First-principles data

Zr2Ge (space group I4/mcm) | r²SCAN | volume per atom: 20.0 Å³ per atom
ZnAu2SnSe4 (space group No. 82) | HSE06 | volume per atom: 26.1 Å³ per atom
Cs6KPt (space group No. 15) | r²SCAN | volume per atom: 90.7 Å³ per atom
BaAgInSn2 (space group No. 107) | r²SCAN | volume per atom: 28.7 Å³ per atom
CaGa2Te4 (space group No. 97) | r2SCAN+rVV10 | volume per atom: 30.9 Å³ per atom
delafossite copper tantalum nitride | r²SCAN | volume per atom: 12.4 Å³ per atom; vs measured: volume 12.38 Å³/atom (293 K, diffraction)
PrZnSbO (space group P4/nmm) | r2SCAN+rVV10 | volume per atom: 20.8 Å³ per atom
Rb3Tl3Bi2 (space group No. 63) | r²SCAN | volume per atom: 41.3 Å³ per atom
TiGeTe6 (space group No. 12) | r2SCAN+rVV10 | volume per atom: 29.8 Å³ per atom
ScIn3S6 (space group R3) | HSE06 | volume per atom: 21.9 Å³ per atom
LaCuOTe (space group P4/nmm) | r²SCAN | volume per atom: 20.4 Å³ per atom
SnTa3S6 (space group No. 193) | r²SCAN | volume per atom: 21.2 Å³ per atom
LaRhF6 (space group No. 148) | r²SCAN | volume per atom: 15.5 Å³ per atom
PbHg2O4 (space group No. 55) | r²SCAN | volume per atom: 14.6 Å³ per atom
Cs3Tl(SO4)2 (space group No. 31) | r²SCAN | volume per atom: 19.8 Å³ per atom
Zr2WSi2 (space group No. 127) | r²SCAN | volume per atom: 17.0 Å³ per atom
La3SbTe3 (space group No. 11) | r2SCAN+rVV10 | volume per atom: 38.8 Å³ per atom
Bi2CuO4 (copper bismuth oxide) (space group No. 130) | r²SCAN | volume per atom: 15.1 Å³ per atom; vs measured: volume 15.04 Å³/atom (diffraction)
Hg2BeTe3 (space group No. 9) | HSE06 | volume per atom: 30.2 Å³ per atom
TlHfTe2 (space group P-3m1) | r²SCAN | volume per atom: 30.7 Å³ per atom
Al2TeSe2 (space group I41md) | r2SCAN+rVV10 | volume per atom: 28.2 Å³ per atom
Pd8Au2Al (space group No. 12) | r²SCAN | volume per atom: 15.2 Å³ per atom
BeCdGe2As4 (space group I-4) | HSE06 | volume per atom: 22.4 Å³ per atom
GaAl2N3 (space group Cm) | r2SCAN+rVV10 | volume per atom: 10.7 Å³ per atom
V7Pd (space group No. 139) | r²SCAN | volume per atom: 13.3 Å³ per atom
CaCu2Si2 (space group I4/mmm) | r²SCAN | volume per atom: 16.0 Å³ per atom; vs measured: volume 16.32 Å³/atom (diffraction)
AgCu2(O2)(SO4)2 (space group No. 2) | r2SCAN+U | volume per atom: 12.3 Å³ per atom
Ca2Rh2Al (space group Immm) | r²SCAN | volume per atom: 20.4 Å³ per atom
La2Pd15In2 (space group No. 166) | r²SCAN | volume per atom: 17.7 Å³ per atom
Mg3SbN (space group Pm-3m) | HSE06 | volume per atom: 16.4 Å³ per atom
In2V2O7 (space group No. 12) | r2SCAN+U | volume per atom: 13.3 Å³ per atom
Dy2FeCo3 (space group No. 166) | r²SCAN | volume per atom: 15.4 Å³ per atom